DFT results

* hexagonal ScHf3 [P63/mmc, No. 194], zirconium on the scandium site (ZrSc), substituted fraction x = 1/6: PBE lattice constant a 6.436 Å, lattice constant c 5.054 Å, mean distance from the doped site to its 12 nearest neighbours 3.175 Å, change in volume per atom 0.030 %
* ordered BiSbTe2.5Se0.5, ultrathin sheet: PBEsol (remark: doubtful) ionization energy 5.14 eV
* indium monotelluride, (110)-cut slab, approximately 11 Å thick, with Cd on the outermost In sites: PBEsol work function 4.15 eV
* tetragonal ordered PbS0.5Se0.5 [P4mm, No. 99], (1 1 0) surface, 9.2 Å thick layer: PBE mean distance to the nearest neighbour 2.843 Å, distance between the film's outermost nuclei 6.070 Å, shortest distance between two atoms 2.713 Å
* CoSnO3 [R-3]: PBE density of states within about 0.4 eV of the Fermi level 0.328 states/eV per atom, spin polarisation near the Fermi level -97.45 %, largest spin moment on one atom 2.483 μB
* BaClBr [P4/nmm], (100) surface, 9.9 Å film: PBE0@PBE calculated band gap 6.60 eV
* orthorhombic ordered W0.25Mo0.75S2 [Imm2, No. 44], bismuth on the molybdenum site (BiMo) (site 1 of 2), substituted fraction x = 1/6: SevenNet-0+D3(BJ) (machine-learned potential) substitution energy 4.51 eV
* trigonal ordered Cd0.25Zn0.75O [P3m1, No. 156], neutral zinc vacancy (VZn) (site 1 of 3), 32-atom supercell, referenced to the pure elements: PBEsol defect formation energy 5.69 eV
* InGaN2 [R3m], (11-20) surface, 5.1 Å film: vdW-DF-cx (remark: doubtful: it includes the strain energy of another functional's geometry) surface energy 1.66 J/m2
* orthorhombic IrCuAl2 [Cmme, No. 67], (1 1 0) surface, 10.8 Å thick layer: rev-vdW-DF2 (remark: doubtful: it includes the strain energy of another functional's geometry) surface energy 1.81 J/m2
* tellurium monoiodide, chlorine on the iodine site (ClI) (2-fold site) in a sheet, substituted fraction x = 1/16: PBE+D3(BJ) lattice constant a 8.023 Å, lattice constant b 9.828 Å, height between the outermost atoms 4.783 Å, mean distance from the doped site to its 2 nearest neighbours 2.894 Å, change in area per atom -0.750 %
* tetragonal Y3InN4 [I4/mmm, No. 139], lead on the indium site (PbIn), substituted fraction x = 1/4: r2SCAN lattice constant a 4.861 Å, lattice constant c 9.775 Å, mean distance from the doped site to its 6 nearest neighbours 2.526 Å, change in volume per atom 1.460 %
* hcp silver [P63/mmc, No. 194], (0001) surface, 4.8 Å thick layer: PBE work function 4.41 eV; vs expt.: Ag (phase not stated): work function = 4.26 eV (polycrystal, not well substantiated, photoelectric)
* pyrite-type palladium diselenide, (1 0 0) surface, 6.2 Å thick layer: PBEsol surface energy 0.33 J/m2
* In3Sb3Se2STe6, ultrathin sheet: HSE06 (remark: doubtful: it includes the strain energy of another functional's geometry) energy of mixing from InSbSeTe2 and InSbSTe2 as such sheets -0.655 meV/atom
* orthorhombic Fe4Ni [Fmmm, No. 69]: EAM (force field) bulk modulus 181 GPa; vs expt.: Fe0.8Ni0.2 (alloy, ε (hcp), P63/mmc): bulk modulus = 171.8 GPa (high-pressure phase, extrapolated to zero pressure, diamond-anvil XRD)
* molybdenum diselenide, ultrathin sheet: HSE03 electron affinity 3.90 eV
* Zn5Se2Te3 [R3m]: Stillinger-Weber (force field) bulk modulus 70 GPa
* tetragonal ordered CsCl0.5Br0.5 [P4/mmm, No. 123]: HSE06@PBE calculated band gap 5.58 eV
* monoclinic ordered In0.6Al0.2Ga0.2P0.6As0.4 [Cm, No. 8]: PBEsol hole mass (harmonic mean over directions) 0.126 m_e, energy of mixing from In3Ga2P3As2 and In3Al2P3As2 in the Cm structure -2.734 meV/atom
* tetragonal niobium phosphide [I41md, No. 109], (1 1 0) surface, 8.2 Å thick layer: PBEsol work function 4.01 eV
* tetragonal TaV2 [I41/amd, No. 141], hafnium on the vanadium site (Hf_V), doped with 25% hafnium and biaxially strained by -1.5% in the (001) plane: PBEsol (remark: doubtful: the average over energy may be far from the value at the Fermi level itself, and can even change the other way) density of states within about 0.4 eV of the Fermi level 1.137 states/eV per atom
* rhombohedral ordered Hf0.5Zr0.5Se2 [R-3m, No. 166], neutral zirconium vacancy (VZr), 24-atom host supercell: PBEsol density of states within about 0.4 eV of the Fermi level 0.213 states/eV per atom
* β-gallium oxide: PBE volume 11.0 Å³/atom; vs expt.: volume = 10.44 Å³/atom (273 K, diffraction)
* L10 NiFe [P4/mmm], (110) surface, 5.2 Å film: PBEsol surface energy 2.79 J/m2
* WReSe4 [Cm], sheet, 2 layers: PBE+D3(BJ) work function 4.08 eV
* monoclinic copper germanium selenide [Cm, No. 8], indium on the germanium site (InGe), substituted fraction x = 1/5: PBEsol (remark: doubtful: it includes the strain energy of another functional's geometry) substitution energy -0.73 eV
* orthorhombic PdNiGeSi [Pmc21, No. 26], (0 1 0) surface, 11.8 Å thick layer: SevenNet-0 (machine-learned potential) surface energy 1.38 J/m2
* CoNi2Si6 [P-3m1], (10-10) surface, 6.5 Å film: LDA density of states within about 0.2 eV of the Fermi level 0.519 states/eV per atom
* rhombohedral ordered In0.5Al0.5P0.5As0.5 [R3m, No. 160], neutral arsenic-on-indium antisite defect (AsIn), 28-atom host supercell: PBE calculated widest gap near the Fermi level 0.591 eV, calculated gap between filled and empty levels 0.591 eV
* trigonal ordered Mg0.5Zn0.5S0.5Se0.5 [P3m1, No. 156], (11-20) surface, 6.1 Å thick layer: HSE06@PBE electron affinity 3.17 eV
* triclinic Ga3Al9O17N [P1, No. 1]: PBEsol lattice constant a 6.416 Å, lattice constant b 7.398 Å, lattice constant c 7.463 Å